Simulation summary

* SrCaCo4C4 [No. 97]: DFT-r2SCAN density 4.527 g/cm³, mean distance to the nearest neighbour 2.031 Å, lattice constant a 6.079 Å, lattice constant c 8.167 Å, mean distance from the C site to its 3 nearest neighbours 1.786 Å
* NiMn2S4 [C2/m]: DFT-PBEsol (remark: not the ground state) density 5.280 g/cm³, mean distance to the nearest neighbour 2.243 Å, lattice constant a 11.66 Å, lattice constant b 3.185 Å, lattice constant c 5.538 Å, β of the conventional cell 114.9 °
* Ir2ZnAl [No. 123]: DFT-r2SCAN density 14.66 g/cm³, mean distance to the nearest neighbour 2.598 Å
* Y5ScIn2O2 [No. 38]: DFT-PBEsol density 5.903 g/cm³, mean distance to the nearest neighbour 2.523 Å, lattice constant a 9.442 Å, lattice constant b 3.591 Å, lattice constant c 12.46 Å, mean distance from the In site to its 8 nearest neighbours 3.125 Å
* Pt2Fe5Pd3 [No. 10]: DFT-PBEsol density 12.37 g/cm³, mean distance to the nearest neighbour 2.641 Å, lattice constant a 4.582 Å, lattice constant b 2.669 Å, lattice constant c 10.94 Å, β of the conventional cell 97.19 °
* MgMnSTe [P4/mmm]: DFT-PBEsol (remark: not the ground state) density 4.825 g/cm³, mean distance to the nearest neighbour 2.705 Å, lattice constant a 3.826 Å, lattice constant c 5.618 Å, mean distance from the Mn site to its 6 nearest neighbours 2.740 Å
* WCrS6 [No. 129]: DFT-PBEsol density 3.261 g/cm³, mean distance to the nearest neighbour 2.155 Å, lattice constant a 6.124 Å, lattice constant c 11.62 Å, mean distance from the S site to its first shell of neighbours 2.214 Å
* Rh3Au [Pm-3m]: DFT-PBEsol density 14.64 g/cm³, mean distance to the nearest neighbour 2.727 Å, lattice constant a 3.856 Å, mean distance from the Rh site to its 12 nearest neighbours 2.727 Å
* ScBiTe3 [No. 2]: DFT-r2SCAN density 6.154 g/cm³, mean distance to the nearest neighbour 2.938 Å, lattice constant a 8.607 Å, lattice constant b 8.662 Å, lattice constant c 11.54 Å, mean distance from the Te site to its first shell of neighbours 3.066 Å
* CdPb2Sn3Te5Se [No. 8]: DFT-r2SCAN density 6.871 g/cm³, mean distance to the nearest neighbour 3.004 Å, lattice constant a 19.81 Å, lattice constant b 4.457 Å, lattice constant c 8.949 Å, β of the conventional cell 101.9 °
* LuNiC2 [No. 129]: DFT-r2SCAN density 9.849 g/cm³, mean distance to the nearest neighbour 1.792 Å, lattice constant a 3.438 Å, lattice constant c 7.350 Å, mean distance from the Lu site to its 5 nearest neighbours 2.409 Å
* BaCuBi [P63/mmc]: DFT-PBEsol density 7.650 g/cm³, mean distance to the nearest neighbour 2.990 Å, lattice constant a 4.668 Å, lattice constant c 9.427 Å, mean distance from the Cu site to its 3 nearest neighbours 2.695 Å; vs lab value: a = 4.726, c = 9.438 Å (diffraction)
* FePtNi4 [No. 12]: DFT-PBEsol density 11.81 g/cm³, mean distance to the nearest neighbour 2.479 Å, lattice constant a 7.954 Å, lattice constant b 3.561 Å, lattice constant c 5.086 Å, β of the conventional cell 108.6 °
* SnTa2S2Se4 [P3m1]: r2SCAN+D3(BJ) density 6.892 g/cm³, mean distance to the nearest neighbour 2.595 Å, lattice constant a 3.490 Å, lattice constant c 19.66 Å, mean distance from the Sn site to its 6 nearest neighbours 2.580 Å
* Hf3Ta2VN6 [P3m1]: DFT-r2SCAN (remark: doubtful) density 13.31 g/cm³, mean distance to the nearest neighbour 2.187 Å, lattice constant a 3.015 Å, lattice constant c 16.36 Å, mean distance from the V site to its 6 nearest neighbours 2.140 Å
* Ca3Al3Ge2NbO14 [No. 150]: DFT-r2SCAN density 3.914 g/cm³, mean distance to the nearest neighbour 1.850 Å, lattice constant a 8.088 Å, lattice constant c 4.968 Å, mean distance from the Ge site to its 4 nearest neighbours 1.755 Å
* Cs2AgSnBr5Cl [I4mm]: DFT-r2SCAN density 4.557 g/cm³, mean distance to the nearest neighbour 2.966 Å, lattice constant a 7.874 Å, lattice constant c 10.90 Å, mean distance from the Sn site to its 6 nearest neighbours 2.758 Å
* RuIrNi3Al5 [No. 99]: DFT-r2SCAN density 8.078 g/cm³, mean distance to the nearest neighbour 2.515 Å, lattice constant a 2.942 Å, lattice constant c 14.35 Å, mean distance from the Ir site to its 14 nearest neighbours 2.744 Å
* HfAl2C2 [No. 156]: DFT-PBEsol density 6.498 g/cm³, mean distance to the nearest neighbour 2.114 Å, lattice constant a 3.195 Å, lattice constant c 14.83 Å, mean distance from the Al site to its first shell of neighbours 2.111 Å
* Au2TlInS4 [No. 17]: DFT-PBEsol density 7.244 g/cm³, mean distance to the nearest neighbour 2.391 Å, lattice constant a 5.774 Å, lattice constant b 11.77 Å, lattice constant c 5.679 Å, mean distance from the Tl site to its 4 nearest neighbours 2.596 Å
* K2Zr2O5 [No. 12]: DFT-r2SCAN density 3.423 g/cm³, mean distance to the nearest neighbour 2.108 Å, lattice constant a 12.46 Å, lattice constant b 3.969 Å, lattice constant c 6.755 Å, β of the conventional cell 98.57 °; vs lab value: K2Zr2O5 (β, Pnna): density 4.08 g/cm³ (single crystal, X-ray density)
* C20H10Br8O4 [P-1]: rVV10 density 2.693 g/cm³, mean distance to the nearest neighbour 1.348 Å, lattice constant a 5.597 Å, lattice constant b 6.019 Å, lattice constant c 18.07 Å, mean distance from the Br site to its first shell of neighbours 1.914 Å
* SiGeSb2Se6 [R-3], R-3 order with 0% unlike pairs: HSE06+D3 density 5.023 g/cm³, mean distance to the nearest neighbour 2.434 Å, lattice constant a 6.717 Å, lattice constant c 41.53 Å
* CsVI6 [No. 216]: DFT-r2SCAN density 4.377 g/cm³, mean distance to the nearest neighbour 2.874 Å, lattice constant a 11.28 Å, mean distance from the I site to its first shell of neighbours 2.715 Å
* Zn2Pb3S3Se2 [No. 166]: DFT-r2SCAN density 7.205 g/cm³, mean distance to the nearest neighbour 2.779 Å, lattice constant a 4.000 Å, lattice constant c 50.21 Å, mean distance from the Zn site to its 6 nearest neighbours 2.678 Å
* MoWFe2As4 [No. 6]: DFT-r2SCAN density 9.238 g/cm³, mean distance to the nearest neighbour 2.465 Å, lattice constant a 5.916 Å, lattice constant b 3.347 Å, lattice constant c 6.273 Å, β of the conventional cell 90.06 °
* CdZn5S5Se [No. 156]: DFT-PBEsol density 4.548 g/cm³, mean distance to the nearest neighbour 2.345 Å, lattice constant a 3.865 Å, lattice constant c 19.15 Å, mean distance from the Zn site to its 4 nearest neighbours 2.357 Å
* Ca2LiGe3Al4 [No. 115]: DFT-r2SCAN density 3.438 g/cm³, mean distance to the nearest neighbour 2.724 Å, lattice constant a 4.157 Å, lattice constant c 11.54 Å, mean distance from the Ge site to its first shell of neighbours 2.615 Å
* C3HClO3 [No. 14]: r2SCAN+D3(BJ) density 1.903 g/cm³, mean distance to the nearest neighbour 1.283 Å, lattice constant a 3.682 Å, lattice constant b 9.384 Å, lattice constant c 12.32 Å, β of the conventional cell 99.04 °
* CsHTe [P21/m], at 2 GPa: DFT-PBEsol density 4.980 g/cm³, mean distance to the nearest neighbour 2.089 Å, shortest distance from H to its first shell of neighbours 1.680 Å, longest distance from H to its first shell of neighbours 1.680 Å, change in volume -21.85 %
* IrNiCu9Al [No. 156]: DFT-PBEsol density 9.954 g/cm³, mean distance to the nearest neighbour 2.444 Å, lattice constant a 4.050 Å, lattice constant c 9.979 Å, mean distance from the Ir site to its 14 nearest neighbours 2.659 Å
* HfPdFeGa [No. 216]: DFT-r2SCAN (remark: not the ground state) density 11.23 g/cm³, mean distance to the nearest neighbour 2.701 Å, lattice constant a 6.238 Å, mean distance from the Fe site to its 8 nearest neighbours 2.701 Å